## orthorhombic Rb₂Li₂TeSe (Imma)
WC results
mean electron effective mass: 0.24 m_e

## orthorhombic Cu₂CdZrS₂Se₂ (Fmm2)
SevenNet-0 (machine-learned potential) results
formation energy: -0.66 eV/atom

## tetragonal HfTiZrSn (P4mm)
r2SCAN+SOC results
formation energy: -0.22 eV/atom

## tetragonal AgIn₃P₂Se₂ (P4̄m2)
DFT (PBEsol) results
elastic constant C44: 26.08 GPa
Poisson's ratio (Hill average): 0.343
longitudinal speed of sound in a polycrystal: 4.063 km/s
transverse speed of sound in a polycrystal: 1.984 km/s
elastic Debye temperature: 223.0 K

## indium vanadate-V, -1.5% biaxial strain in the (100) plane
PET-OMat-S (machine-learned potential) results
volume: 11.3 Å³/atom
measured: unstrained InVO4 (Cmcm): volume 13.53 Å³/atom (diffraction)

## Pb2SnS2Te (P3m1)
DFT (r2SCAN) results
volume: 28.5 Å³/atom

## monoclinic HgSb₂Se₂Cl₂ (C2/m), +0.8% biaxial strain in the (001) plane
DFT (r2SCAN) results
volume: 29.8 Å³/atom

## cubic Ag₇Pt (Fm3̄m), on the lattice of Rh7Pt
DFT (r2SCAN) results
electron-phonon coupling constant λ: 0.061
electrons' mean free path at 300 K: 94.00 nm